1. radium manganese oxide RaMn$_2$O$_3$ (C2/m): HSE06 calculated widest gap near the Fermi level 2.548 eV, calculated gap between filled and empty levels 2.548 eV, largest spin moment on one atom 4.245 μB
2. Mg$_2$SiO$_4$ (dimagnesium silicate) (P$\bar{3}$m1), Mg-site Ni (site 2 of 2), 1/12 substitution: PBEsol calculated widest gap near the Fermi level 1.863 eV, calculated gap between filled and empty levels 1.863 eV; vs lab value: undoped Mg2SiO4 (Pnma): optical gap = 8.4 eV (optical absorption and reflectivity)
3. Po3 Rb2 (Cc): sX-LDA calculated widest gap near the Fermi level 0.403 eV, calculated gap between filled and empty levels 0.403 eV
4. Ge11 Si2 Sn3 (P3m1): revPBE0 (remark: doubtful) calculated widest gap near the Fermi level 0.546 eV, calculated gap between filled and empty levels 0.546 eV
5. monoclinic fergusonite lutetium orthoniobate: r²SCAN+D3(BJ) calculated widest gap near the Fermi level 4.083 eV, calculated gap between filled and empty levels 4.083 eV
6. Ge1 S5 Sr4 (I4), Sr-site In, 1/16 substitution: BLYP (remark: doubtful: the cells may differ in a second way, such as a distortion that only some of them made, so their differences needn't come from the stated change) calculated widest gap near the Fermi level 1.271 eV, calculated gap between filled and empty levels 0.145 eV
7. Al3 As4 Ga3 Sb2 (Pmm2), neutral Ga self-interstitial, 24-atom supercell: PBEsol calculated widest gap near the Fermi level 0.263 eV, calculated gap between filled and empty levels 0.000 eV
8. AgBiW2O8 (C2/m), neutral O vacancy (site 3 of 5), 24-atom cell: HSE06 calculated widest gap near the Fermi level 1.947 eV, calculated gap between filled and empty levels 1.947 eV
9. Al1 As1 B5 P5 (Pm), neutral vacant P site (site 2 of 5), 24-atom supercell: revTPSS (remark: doubtful: the cell, or its vacuum, may be too small for this result) calculated widest gap near the Fermi level 0.219 eV
10. magnesium indium aluminum oxide Mg$_3$InAlO$_6$ (R3m), neutral vacant Mg site (site 3 of 3), 33-atom supercell: r2SCAN calculated widest gap near the Fermi level 2.765 eV, calculated gap between filled and empty levels 0.000 eV
11. cadmium mercury oxide Cd$_2$HgO$_3$ (R$\bar{3}$m), Cd-site Au, 1/8 substitution: HSE06 calculated widest gap near the Fermi level 1.184 eV, calculated gap between filled and empty levels 0.000 eV
12. Y$_2$Zr$_2$O$_7$ (yttrium zirconate) (C2/m), O-site N (4-fold site), 1/21 substitution: PBEsol calculated widest gap near the Fermi level 3.444 eV, calculated gap between filled and empty levels 0.379 eV
13. As2 B1 Ga1 (I$\bar{4}$2d), neutral Ga self-interstitial, 64-atom supercell: LDA calculated widest gap near the Fermi level 0.498 eV, calculated gap between filled and empty levels 0.000 eV
14. barium tin titanium oxide Ba$_2$SnTiO$_6$ (Fm$\bar{3}$m), Ti-site Ga, 1/4 substitution: r2SCAN calculated widest gap near the Fermi level 3.086 eV, calculated gap between filled and empty levels 0.000 eV
15. Ba6 O17 P1 Ti6 (P1): PBEsol calculated widest gap near the Fermi level 0.432 eV, calculated gap between filled and empty levels 0.000 eV
16. Bi4 S1 Te5 (P1): RS-DDH calculated widest gap near the Fermi level 0.697 eV, calculated gap between filled and empty levels 0.697 eV